DFT results

MACE-MPA-0 (machine-learned potential) gives orthorhombic TaW in Cmmm (-2.25% uniaxial strain along [001]) a mean atomic volume of 16.9 Å³/atom.

Stillinger-Weber (force field) gives monoclinic CdZn5S3Se3 in Cm (-1.5% biaxial strain in the (100) plane) a mean atomic volume of 21.8 Å³/atom.

In experiments on InTe (Fm-3m), the volume is 29.22 Å³/atom (diffraction). r²SCAN+rVV10 gives hexagonal InTe in P-6m2 a mean atomic volume of 35.9 Å³/atom.

Experiment gives TiH2 (I4/mmm) a volume of 7.25 Å³/atom (diffraction). PET-OMat-S (machine-learned potential) predicts that ε-TiH2 has a mean atomic volume of 7.2 Å³/atom.

MACE-MPA-0 (machine-learned potential) gives monoclinic Mg4HfSnO8 in P2/m a mean atomic volume of 11.6 Å³/atom.

PBEsol gives monoclinic CdSnSi2O6 in C2/c (+2.4% biaxial strain in the (001) plane) a mean atomic volume of 13.3 Å³/atom.

PET-OMAD-S+D3(BJ) (machine-learned potential) gives trigonal In2PN in P3m1 (at 2 GPa) a mean atomic volume of 19.3 Å³/atom.

AM05 predicts that Y2ScAlO6 in P-6m2 (at 9 GPa) has a mean atomic volume of 12.0 Å³/atom.

Stillinger-Weber (force field) gives trigonal Zn2SSe in P3m1 (-1% biaxial strain in the (0001) plane) a mean atomic volume of 21.1 Å³/atom.

Measurements on BiIn (P4/nmm) find a volume of 29.88 Å³/atom (diffraction). PET-OMAD-S (machine-learned potential) gives tetragonal BiIn in P4/mmm a mean atomic volume of 28.4 Å³/atom.

PET-OMAD-S (machine-learned potential) gives Ge2Si5C5 in Cm a mean atomic volume of 12.6 Å³/atom.

PBEsol predicts that monoclinic GeSi2O6 in C2 (+2% uniaxial strain along [001]) has a mean atomic volume of 13.2 Å³/atom.